Calculated properties

Q: What does AM05 give for Tl2Hg3S4 in C2/c, monoclinic?
A: The volume is 27.0 Å³ per atom.
As measured, it has a volume of 25.07 Å³/atom (293 K, diffraction).

Task: estimate the optB86b-vdW result for AlVTe2O8 in P21/c, monoclinic.
Answer: lattice constant a 7.866 Å, lattice constant b 4.832 Å, lattice constant c 17.606 Å and cell angle β 113.22 degrees
In experiments on it, a = 7.935 Å (298 K, X-ray diffraction, on the paper's own axes).